Compound & Space group & System & Functional & Remark & Result & measured \\
\hline
HgTe$_2$I & Pmma & - & PW91 & - & DOS within ~0.2 eV of E$_F$ 0.424 states/eV per atom & - \\
CaMnO$_2$ & C2/m & -2.4% biaxial strain in the (001) plane & LDA & doubtful & hole effective mass (harmonic mean over directions) 1.333 mₑ & - \\
ZnGeN$_2$ & R$\bar{3}$m & - & LDA & - & softest optical mode frequency at q = 0 (negative if unstable) 84.15 1/cm & - \\
ordered Ru$_2$Si$_{0.5}$Ge$_{0.5}$ & P$\bar{6}$m2 & - & SevenNet-l3i5 (machine-learned potential) & - & atomic volume 13.7 Å^3/atom & - \\
Ni3Pb2S2 & R-3m & +3% biaxial strain in the (0001) plane, other dimensions held & LDA & - & elastic strain energy 17.30 meV/atom; average in-plane stress (σ$_{xx}$ + σ$_{yy}$)/2 (tensile > 0) 5.032 GPa & - \\
CoPt$_2$Ni & Cm & -1.5% uniaxial strain along [100] & EAM (force field) & - & atomic volume 12.7 Å^3/atom & - \\
anti-PbCl2-type Cs$_2$S & - & - & PBEsol & - & computed E$_g$^dir 2.251 eV & - \\
alpha-V$_2$O$_5$ & Pmmn & at 0.5 GPa & r²SCAN+D3(BJ)-ATM & - & atomic volume 12.4 Å^3/atom & V2O5 (Pmmn) at ambient pressure: volume 12.65 Å³/atom (diffraction) \\